First-principles data

[PBEsol] CsCd4As3 in C2/m, no. 12: lattice constant a = 7.762 Å, lattice constant b = 4.484 Å, lattice constant c = 12.85 Å, density = 6.121 g/cm³, mean distance to the nearest neighbour = 2.792 Å, mean distance from Cs to its 12 nearest neighbours = 3.850 Å
[PBE] InAlAsSb in Pm, no. 6: energy of formation = -0.2 eV/atom
[HSE06] In2CS in R3m, no. 160, (11-20) slab, 7.7 Å film: calculated band gap = 1.2 eV
[SevenNet-0+D3(BJ) (machine-learned potential)] W2MoS3Se3 in Cm, no. 8: lowest optical phonon at the zone centre (negative if imaginary) = 60.65 cm⁻¹
[HSE06@PBE] Al3As2Sb in P3m1, no. 156: calculated band gap = 1.3 eV
[PBE+D3(BJ)] WMoS3Se in P3m1, no. 156, Nb substituting for W, 1 in 4: substitution energy = -0.8 eV
[r2SCAN+rVV10] δ′-niobium nitride in P63/mmc, no. 194, (10-10) slab, 12.8 Å film: density of states within about 0.2 eV of the Fermi level = 0.347 states/eV per atom
[PBEsol] trigonal magnesium antimonide, neutral Mg vacancy (7-fold site), 30-atom cell: mean outward shift of the defect site's first shell of neighbours = -0.082 Å, largest shift of a host atom = 0.260 Å
[PBE+D3(BJ)] CdIn4As4S in R3m, no. 160, (11-20) slab, 4.3 Å film: electron affinity = 3.7 eV
[BLYP] GaAl2N3 in Imm2, no. 44: calculated smallest direct gap = 3.426 eV; vs lab value: GaAl2N3 (alloy, P63mc): band gap = 4.87 eV (film, optical transmittance and reflectance)
[rev-vdW-DF2] Sb4S3Se3 in Pm, no. 6: calculated widest gap near the Fermi level = 0.889 eV, calculated gap between filled and empty levels = 0.889 eV; vs lab value: Sb4S3Se3 (alloy, Pnma): band gap = 1.33 eV (nanostructure, optical absorption)
[PBE] cadmium oxide (CdO) in F-43m, no. 216, (110) slab, 7.3 Å film: electron affinity = 5.0 eV
[HSE06+D3(BJ)] InGaPAs in P3m1, (11-20) surface, 8.1 Å film: calculated smallest direct gap = 2.191 eV
[MEAM (force field)] Fe2CoNi in P4/mmm (remark: doubtful: the cell is unstable against strain in DFT): shear modulus (Hill average) = 57.40 GPa, Young's modulus (Hill average) = 156.9 GPa, elastic constant C11 = 211.6 GPa, elastic constant C12 = 191.9 GPa, elastic constant C13 = 183.5 GPa, elastic constant C33 = 226.6 GPa
[PBE] CaF2-type nickel disilicide, (111) slab, 9.3 Å film (remark: doubtful: it includes the strain energy of another functional's geometry): surface energy = 1.0 J/m2
[RPBE] L21 VCo2Si, (110) slab, 4.0 Å film: work function = 4.2 eV
[rVV10] Sn4Ge4Se7Te in Pm, no. 6, neutral Sn vacancy (site 4 of 4), 32-atom cell: mean outward shift of the defect site's first shell of neighbours = 0.435 Å, largest shift of a host atom = 1.037 Å
[PBE+D3(BJ)] antimony sulfide (Sb2S3) in Pnma, no. 62, 2D form, 2 layers: mean electron mass = 0.27 m_e
[r2SCAN] NaY2ScS4 in C2/m, (010) surface, 9.7 Å film: density of states within about 0.2 eV of the Fermi level = 0.412 states/eV per atom
[SCAN] SnGe2N4 in P21/m, no. 11: mean electron mass = 0.20 m_e
[PBE] YNi2Si2 in I4/mmm, no. 139, (100) slab, 3.9 Å film: calculated band gap = 0.0 eV
[PBEsol] YRu2Si2 in I4/mmm, no. 139, Ge substituting for Si, 1 in 10: substitution energy = 0.6 eV
[PBE+D3(BJ)] HfS2 in P63mc, neutral S vacancy (site 1 of 2), 24-atom cell: mean outward shift of the defect site's first shell of neighbours = 0.061 Å, largest shift of a host atom = 0.061 Å
[PBEsol] α-titanium in P63/mmc, no. 194, (11-20) slab, 4.3 Å film: surface energy = 2.1 J/m2; vs lab value: Ti (P63/mmc): mean surface energy = 1.7 J/m²
[HSE06@PBE] MgZnTe2 in R3m, (11-20) surface, 4.4 Å film: ionization energy = 6.1 eV
[PBE] Al2NP in R3m, no. 160, neutral P vacancy, 28-atom cell: net spin moment of the cell = 0.986 μB, largest spin moment on one atom = 0.105 μB
[PBE] BaReO3 in R-3m, no. 166, Fe substituting for Re, under +1.5% of biaxial strain in the (111) plane (on the ordered crystal's own axes), 25% Fe (remark: doubtful): density of states within about 0.4 eV of the Fermi level = 0.617 states/eV per atom
[PBE] Ga3AlP3As in R3m, neutral Ga vacancy (site 3 of 3), 32-atom cell (remark: doubtful): net spin moment of the cell = 0.988 μB
[PBEsol] Co2GeSi in P21, (001) surface, 9.1 Å film: work function = 4.6 eV
[r2SCAN] Nb2WCN2 in P3m1, no. 156, (11-20) slab, 8.8 Å film: work function = 4.3 eV
[PBE] HfZrTi2O8 in P1, no. 1: mean electronic relative permittivity = 6.226, long-wavelength refractive index (mean over directions) = 2.495
[rSCAN] alpha-cristobalite GeO2 in P41212, (001) surface, 9.0 Å film (remark: doubtful: it includes the strain energy of another functional's geometry): surface energy = 1.7 J/m2